At the vdW-DF2 level, a 2D sheet of CrCuBr4 (P2/m) (1-layer-thick film) shows a heat of formation of -0.84 eV/atom.
According to HSE06@PBE, 1T-HfSe2 (P-3m1) has a calculated band-gap energy of 1.04 eV. Measurements on HfSe2 (P-3m1) find a band gap of 1.0 eV (295 K, scanning tunnelling spectroscopy).
According to vdW-DF-cx, a slab cut parallel to the (110) plane of AgCl (t ≈ 10 Å, outermost Ag atoms replaced with Au) has an E_vac − E_VBM of 5.63 eV.
At the HSE06@PBE level, wurtzite AlAs(10-10) (14.0-Å-thick slab) shows a calculated band-gap energy of 2.17 eV. Experimentally, bulk AlAs (phase not stated) has a band gap of 2.2 eV (at 0 or 4 K).
At the PET-OMat-S (machine-learned potential) level, Sn2CuAg3 (Immm) (remark: without LO-TO splitting) shows a highest optical phonon frequency at Γ of 149 cm⁻¹.
At the PET-OMAD-S (machine-learned potential) level, AlGaInN3(11-20) (P3m1) (4.9-Å-thick slab) shows a surface energy per unit area of 1.71 J/m².
According to SevenNet-0 (machine-learned potential), PtPd3Ge4 (Pm) has a heat of formation of -0.47 eV/atom.
At the PBEsol level, the (0001) facet of heazlewoodite (Ni3S2) (4.7-Å-thick slab) shows a near-Fermi-level density of states (DOS, window half-width ≈ 0.2 eV) of 1.248 states/eV per atom.
According to PBEsol, a Bi_Si center in kesterite ZnCu2SiSe4 (substitution level 1/4) has a unit-cell parameter a of 5.572 angstrom, a cell parameter along the c axis of 11.10 angstrom, a mean distance between the dopant and its 4 nearest neighbours of 2.722 angstrom and a per-atom volume change ΔV/V0 of 3.455 %.
At the PBEsol level, a Li_Mg center in ilmenite-type SnMgO3 (R-3) (substitution level 1/8) shows a ΔE_sub of 3.94 eV.
According to PBE, a Ga_In^× center (site 3 of 3) in AlGa2In3P6 (P3m1) (supercell size: 36 atoms) has an average displacement of first-nearest-neighbor atoms away from the defect site of -0.139 angstrom and a largest host-atom relaxation distance of 0.173 angstrom.
According to PBEsol, a slab cut parallel to the (100) plane of InSb (t ≈ 8 Å, outermost Sb atoms replaced with Bi) has an average nearest-neighbor distance of 3.063 angstrom, an out-of-plane distance between the outermost atoms of 6.071 angstrom and a minimum distance d_min from a substitution site to any atom in the rest of the slab of 3.067 angstrom.
According to PBEsol, rhombohedral GeSb2Te4(10-11) (7.5-Å-thick slab) has a calculated band-gap energy of 0.00 eV.
At the PET-OMat-S (machine-learned potential) level, CuZrSiAs(100) (P4/nmm) (3.7-Å-thick slab) shows a surface energy per unit area of 1.34 J/m².
At the PBE level, Rb6PAs(11-20) (P-6m2) (15.3-Å-thick slab) (remark: doubtful) shows a near-Fermi-level density of states (DOS, window half-width ≈ 0.2 eV) of 0.285 states/eV per atom.
According to PW91, AlScCl6 (R-3) has a CBM effective mass of 1.49 m_0.